First-principles data

According to GGA-PBE, monoclinic PtPdCo2Si3Ge in Pm has a volume per atom of 13.8 Å^3/atom. At the r²SCAN level, a neutral C_i center in tetragonal CoNi2S4 in I4_1/amd (calculated in a cell of 28 atoms) shows a near-Fermi-level density of states (DOS, window half-width ≈ 0.4 eV) of 0.516 states/eV per atom. At the LDA level, hexagonal ScRuGe in P-62m shows a formation energy of -0.84 eV atom⁻¹. According to rev-vdW-DF2, a sheet of AuTlI4 in P21/c (1 layer) has an IP of 6.11 eV. According to r²SCAN, the (11-20) surface of LaTiAl4 in P6/mmm (6.7 Å film) has a surface energy σ of 1.16 J m⁻². According to GGA-PBEsol, a neutral Si-on-Pt antisite in orthorhombic PtSi in Pnma (32-atom cell) has a near-Fermi-level density of states (DOS, window half-width ≈ 0.4 eV) of 0.284 states/eV per atom. According to GGA-PBE, an Al_Sn center in orthorhombic Cu2FeSnS4 in Fmm2 (1 of 4 replaced) (remark: doubtful: it includes the strain energy of another functional's geometry) has an energy of substitution of -1.85 eV. At the HSE06@PBE level, trigonal BaAg2S2(11-20) surface in P-3m1 (film thickness 6.6 Å) shows a theoretical smallest valence-to-conduction band gap at the same k-point of 2.139 eV. According to PET-OMat-S+D3(BJ) (machine-learned potential), a two-dimensional crystal of trigonal WSSe in P-3m1 (thickness of 2 layers) has an energy of cleavage of 0.59 J m⁻². At the PBE+D3 level, a N_P center (site 3 of 3) in monoclinic In4P3As in Pm (1 of 12 replaced) shows a theoretical energy gap between occupied and unoccupied states of 0.000 eV. According to r²SCAN, a neutral v_Mo center in hexagonal HfMoN2 in P-6m2 (32-atom supercell, referenced to the pure elements) has an E_form of -0.29 eV. According to AM05, rhombohedral HgZnS2(11-20) surface in R3m (film thickness 5.9 Å) has a conduction band minimum below the vacuum level of 3.72 eV. According to LDA, rock salt TaC(110) surface (film thickness 9.4 Å) has a WF of 4.07 eV. Measurements on TaC (Fm-3m) find a work function of 3.8 eV. At the GGA-PBE level, a B_Ga center in trigonal InGaN2 in P3m1 (1 of 9 replaced) shows an energy of substitution of 1.35 eV. According to GGA-PBEsol, Ta2Co in I4/mcm has an a-axis length of 6.059 Å, a cell parameter along the c axis of 4.920 Å, a density ρ of 15.48 g/cm³, a ⟨d_NN⟩ of 2.543 Å and a smallest interatomic separation of 2.460 Å. As measured, Ta2Co (I4/mcm) has a = 6.116, c = 4.969 Å (diffraction). According to AM05, hexagonal TiMoN2 in P-6 (remark: doubtful: it includes the strain energy of another functional's geometry) has a formation energy of -1.21 eV atom⁻¹. At the r²SCAN level, a neutral v_Ta center (11-fold site) in orthorhombic Ta5Ge3 in Fmmm (in the tantalum-rich limit, using a cell of 32 atoms) (remark: doubtful: it includes the strain energy of another functional's geometry) shows an E_form of 2.29 eV. According to r²SCAN, orthorhombic VGeSi(110) surface in F222 (film thickness 6.1 Å) has a WF of 4.61 eV. At the GGA-PBE level, rhombohedral Y2ScGaN4(11-20) surface in R3m (film thickness 4.9 Å) shows a conduction band minimum below the vacuum level of 2.88 eV. At the LDA level, 3C-SiC(110) surface (d_slab = 15.5 Å, hydrogen termination) shows a conduction band minimum below the vacuum level of 3.57 eV. According to vdW-DF2, a two-dimensional crystal of orthorhombic Ti4N4Cl3Br in Fmm2 (layer number N = 1) (remark: doubtful) has an IP of 6.84 eV. At the r²SCAN level, zinc-blende SiGe in F-43m shows a K_0 of 84 GPa. According to GGA-PBEsol, an As_Ge center in tetragonal SrPd2Ge2 in I4/mmm (10% As-doped) has a near-Fermi-level density of states (DOS, window half-width ≈ 0.4 eV) of 0.536 states/eV per atom. According to LDA, Sc2AlN3 in P21/m has a volume per atom of 10.0 Å^3/atom. According to GGA-PBEsol, trigonal InScO3(11-20) surface in P3m1 (film thickness 11.8 Å) has an IP of 5.23 eV. At the PW91 level, the (010) surface of TaMo5 in Cmmm (13.5 Å film) (remark: doubtful) shows a near-Fermi-level density of states (DOS, window half-width ≈ 0.2 eV) of 0.736 states/eV per atom. According to GGA-PBE, Ge substituting for P in InAlP2 in P-4m2 (12.5% Ge) has an a-axis length of 4.048 Å, a cell parameter along the c axis of 5.823 Å, an avg. dopant–NN distance (4 neighbors) of 2.546 Å and a lattice volume change on a per-atom basis of 1.918 %. According to TPSS, β-Li3Sb(110) surface (film thickness 13.9 Å) has an IP of 3.90 eV. Experimentally, Li3Sb (α, Na3As type, P63/mmc) has an ionisation energy of 3.9 eV (photoemissive threshold). According to PBE+D3(BJ), a Zn_Ga center in trigonal In3GaSe4 in P3m1 (1 of 4 replaced) has an a-axis length of 3.968 Å, a cell parameter along the c axis of 16.38 Å, an avg. dopant–NN distance (4 neighbors) of 2.525 Å and a lattice volume change on a per-atom basis of -0.919 %. At the GGA-PBEsol level, monoclinic In4AlP3Sb2(010) surface in Cm (film thickness 8.5 Å) shows an IP of 5.03 eV. According to GGA-PBEsol, a neutral In_i center in monoclinic In2GaAl2P5 in Cm (30-atom supercell, referenced to the pure elements) has an E_form of 3.51 eV. At the r²SCAN level, orthorhombic ZrSnS4(110) surface in Imma (film thickness 5.1 Å) shows an IP of 6.20 eV.